First-principles data

Co2Sn3Pb (space group Fmm2), 2 GPa | r²SCAN | volume: 18.3 Å³ per atom
Cu3AuF8 (space group C2/m) | rVV10 (remark: not the ground state) | volume: 13.0 Å³ per atom
InN, uniaxial strain ε = -1.5% along [1-100] | PBEsol+D3 | volume: 15.6 Å³ per atom; vs experimental value: unstrained InN (P63mc): volume 15.39 Å³/atom (diffraction)
CaAg2Sn3 (space group P6/mmm), on the lattice of BaAg2Sn3 | BLYP | calculated energy band gap: 0.00 eV
Ga2STe2 (space group Imm2) | PBEsol | volume: 27.9 Å³ per atom
Na2ScAsS4 (space group P2/m) | MACE-MPA-0 (machine-learned potential) | bulk modulus: 47 GPa
Hf2Mn3Ir (space group R-3m), -2% (11-20) biaxial strain | PBEsol (remark: not the ground state; doubtful) | net magnetic moment μ: 0.24 μB/atom
Mg4Cd2TeSe5 (space group P1), -1% uniaxial strain along [001] | MACE-MPA-0 (machine-learned potential) | volume: 29.1 Å³ per atom
ordered Ga0.4Al0.6P0.8As0.2 (space group Imm2), +1.2% (010) biaxial strain | r²SCAN | strain energy per atom: 3.456 meV per atom | mean in-plane normal stress in the tension-positive convention: 2.182 GPa
Mg2Pd3Sb (space group P-3m1), (0001) biaxial strain, ε∥ = +2.4%, ε⊥ = 0 | HSE06 | lowest Γ-point phonon frequency excluding acoustic modes (imaginary reported as negative): 59.92 cm^-1
GeSi11C2 (space group R3m), -0.8% uniaxial strain along [0001] | OFR2 | calculated energy band gap: 0.00 eV
CaLaNi (space group I4mm) | rMS-RPBEl (remark: doubtful) | mean Fermi velocity ⟨vF⟩: 2.738 10⁵ m/s
Te4O4SeS3 (space group Cm) | r²SCAN+D3(BJ) | heat of formation: -0.51 eV atom⁻¹
K2SiCl6 (space group Fm-3m) | r²SCAN | volume: 24.9 Å³ per atom
MgPbCdO2ICl (space group Cm) | r²SCAN (remark: doubtful) | average electron effective mass: 0.68 m0
Sr3STe2 (space group I4/mmm) | WC | calculated Eg^dir: 1.851 eV
WNbMo4 (space group P-3m1) | HSE06 | volume: 15.8 Å³ per atom
ZrPtPdZn (space group I-4m2) | PBEsol | bulk modulus: 181 GPa
ordered MgSb0.25As1.75 (space group P1) | PBEsol | volume: 27.6 Å³ per atom
Mn3Mo (space group Immm), -0.8% biaxial strain in the (001) plane | PBEsol | cell length a: 3.030 Å | unit-cell edge length b: 3.946 Å | lattice constant c: 7.919 Å | ρ: 9.146 g/cc | mean nearest-neighbor separation: 2.485 Å | smallest first-neighbour distance of molybdenum: 2.488 Å
α-N (space group Pa-3), 2 GPa | HSE06+D3 (remark: doubtful: the result may have an error that comes from the set-up or the analysis) | lowest Γ-point phonon frequency excluding acoustic modes (imaginary reported as negative): -26.30 cm^-1
Hf3GeC (space group Cmcm) | MACE-MPA-0 (machine-learned potential) | volume: 16.6 Å³ per atom
In2Al4Se5S (space group Cm) | HSE06+D3(BJ) | average electron effective mass: 0.47 m0
ZnSbI (space group Cmcm) | r²SCAN+D3(BJ) | average electron effective mass: 0.19 m0